First-principles data

AuInO2 in R-3m was studied in hybrid DFT (HSE06), where its total magnetic moment per atom equals 0.00 μB per atom.
Within r2SCAN+rVV10, AgIn in No. 221 is found to have an atomic volume of 20.2 Å³/atom.
CaLa2Si2S2 in No. 166 was studied in DFT (r2SCAN), where its r2SCAN square-wire resistivity ρ (w = 8 nm, T = 300 K, any SOC correction included) equals 36.0 micro-ohm cm, its τ_Drude (300 K, r2SCAN, SOC-corrected where applicable) equals 12.8 fs, its r2SCAN Ziman electron-phonon resistivity at 77 K, SOC-corrected where applicable equals 4.41 micro-ohm cm, its ħω_p (r2SCAN, incl. any SOC correction) equals 3.22 eV, its temperature coefficient of the phonon-limited resistivity at 300 K (r2SCAN, with any spin-orbit correction) equals 0.398 % per K and its electrical resistivity anisotropy ratio (max/min) equals 449.36.
Measurements on ScB2 (P6/mmm) find a resistivity of 15 μΩ cm (295 K). Within phonons alone in r2SCAN, at 300 K, AlB2-type scandium diboride in No. 191 (spin-orbit: if heavy) is found to have a resistivity due to electron-phonon scattering at 300 K of 8.65 micro-ohm cm and an electron λ_mfp (300 K, r2SCAN, any SOC correction applied) of 13.5 nm.
Within DFT (r2SCAN), AuGaTeS in No. 33 is found to have a modulus of elasticity in shear of 16 GPa and an E-modulus of 42 GPa.
Na5(CN2)2(N3) in No. 139 was studied in DFT (r2SCAN), where its static dielectric constant κ equals 6.8.
Measurements on Zr (P63/mmc) find a density of 6570 kg/m³ (300 K). Within r2SCAN+D4, hexagonal close-packed zirconium is found to have a density ρ of 6.47 g cm⁻³, an energy above the convex hull of competing phases of 13 meV atom⁻¹ and an electronic DOS g(E_F) of 0.76 per eV per atom.
Within hybrid DFT (HSE06), Na2MgCd3Al2Te8 in No. 1 is found to have a ΔE_f of -0.75 eV/atom.